At the DFT (PBEsol) level, ordered GeS0.5Se0.25Te0.25 (space group R3m) (ordered, space group R3m, 30% unlike pairs) (remark: doubtful: it relaxed to a cell whose proportions differ from the given one's by over 8%) shows a calculated E_gap of 0.29 eV.
At the MS0 level, Cu2GeSe4Sr (space group P3221) (lattice fixed to that of SrCu2GeS4) shows a calculated E_gap of 1.20 eV.
According to TM, SrMg3PbN4 (space group Cm) (+3% uniaxial strain along [001]) has a calculated E_gap of 0.51 eV.
At the r2SCAN meta-GGA level, HgMn3Se3Te (space group P3m1) (spin-unpolarized) shows a calculated E_gap of 0.00 eV.
According to HSE03, As2Se5Sn2 (space group P-3m1) (+4.5% shear deformation between [1-100] and [0001]) has a calculated E_gap of 0.28 eV.
According to N12-SX, FeSi-type RuSi (space group P213) (+0.8% uniaxial strain along [110]) has a calculated E_gap of 0.85 eV. In experiments on unstrained RuSi (P213), the band gap is 0.31 eV (activated resistivity).
According to DD-PBE0, Sc2GeO4 (space group Fd-3m) has a calculated E_gap of 3.38 eV.
According to r2SCAN meta-GGA, CoFeNiPt (space group Pmmm) ((001) in-plane biaxial strain of -1%) has a calculated E_gap of 0.00 eV.
According to ωB97X, C8H18N2Te4 (space group C2/m) has a calculated E_gap of 5.40 eV.
At the HSE06 hybrid DFT level, β-PbO (space group Pbcm) (+2% uniaxial strain along [010], other dimensions held) shows a calculated E_gap of 2.99 eV. Experimentally, unstrained PbO (Pbcm) has a band gap of 2.7 eV (at an unstated temperature).
At the vdW-DF3-opt2 level, C18H10S2 (space group P21/c) shows a calculated E_gap of 2.10 eV.
At the M06-SX level, Hg2MgTe3 (space group P-3m1) shows a calculated E_gap of 0.00 eV.